crystal, space group, functional, V/N [Å^3/atom], observed
Ce3In, Pm-3m, r²SCAN+rVV10, 28.4, -
Ag2CdGeTe4, I-4, HSE06+D3, 30.6, -
Ce2Ni5B4, C2/m, DFT (r2SCAN), 12.2, -
HfSnO4, P2/c, DFT (r2SCAN), 12.1, -
PdAl35N36, P3m1, DFT (r2SCAN), 10.5, -
ZrGeTe4, Cmc21, vdW-DF3-opt2, 29.3, "volume = 29.04 Å³/atom (150 K, diffraction)"
TaMo8, I4/mmm, DFT (r2SCAN), 15.9, -
Zn2AlO2N, P63mc, hybrid DFT (HSE06), 11.3, -